DFT results

TaNbCSn in P-3m1
functional: hybrid DFT (HSE06)
density of states within about 0.2 eV of the Fermi energy: 0.335 states/eV per atom

B₅NAs₄ in Imm2, orthorhombic
functional: DFT (r2SCAN)
hole eff. mass (directional harmonic avg.): 0.229 m₀

BaSrAlTaO6 in F-43m
functional: PET-OMAD-S (machine-learned potential)
B_0: 172 GPa

Zn₂HgCdTe₄ in P4̄2m, tetragonal
functional: DFT-PBEsol
remark: doubtful
average κ_L at 300 K: 2.632 W/mK
lattice contribution to the thermal conductivity normal to the c axis at 300 K: 2.727 W/mK
κ_ph ∥ c at 300 K: 2.442 W/mK
mean κ_lat of the monoisotopic crystal at T = 300 K: 2.660 W/mK

D022 Al₃Ta in I4/mmm, tetragonal, (001) plane strained biaxially by -1%
functional: HISS+SOC
density of states within about 0.2 eV of the Fermi energy: 0.101 states/eV per atom
energy relative to the unstrained structure: 3.635 meV atom⁻¹
⟨σ_∥⟩ (tension positive): -3.839 GPa

Ca₄NPTe in Cmcm, orthorhombic, at the lattice parameters of Ca₄NAsTe
functional: DFT (r2SCAN)
calculated energy band gap: 1.11 eV

LaGeNO₂ in Imma, orthorhombic
functional: BEEF-vdW
remark: without LO-TO splitting
highest-frequency Γ mode without LO–TO splitting: 712 cm⁻¹

NiNbGe in P4/nmm, tetragonal
functional: DFT-PBEsol
ρ(300 K): 31.0 μΩ cm

RhHgF₆ in R3̄, rhombohedral
functional: vdW-DF-cx
density of states within about 0.2 eV of the Fermi energy: 0.783 states/eV per atom
spin polarisation of the electronic states near the Fermi level: -91.22 %
maximum spin magnetic moment on a single atom: 0.610 Bohr magnetons

Al₄InN₂As₃ in I4̄m2, tetragonal
functional: hybrid DFT (HSE06)
average volume per atom: 17.6 Å^3/atom

BiAsSe3 in R3m
functional: rVV10
B_0: 41 GPa

AgO in P4₂/mmc, tetragonal
functional: vdW-DF
average volume per atom: 16.1 Å^3/atom
expt.: AgO (C2/c): volume 13.31 Å³/atom (diffraction)

ThNa₂BrCl₅ in Cm, monoclinic
functional: r²SCAN+D3(BJ)-ATM
maximum zone-centre phonon frequency ω_max of the modelled cell: 283.6 cm⁻¹
formation energy referenced to the P3̄1m phases of Na₂ThBr₆ and Na₂ThCl₆: 1.146 meV atom⁻¹

MgTe in F-43m, +1.2% uniaxial strain along [110]
functional: DFT-PBEsol
calculated E_g^dir: 2.303 eV
expt.: unstrained MgTe (F-43m): band gap 3.6 eV

WAlO4 in P21/c
functional: BEEF-vdW
density of states within about 0.4 eV of the Fermi energy: 0.501 states/eV per atom

AgLa₅S₈ in F4̄3m, cubic
functional: DFT-PBEsol
B_0: 53 GPa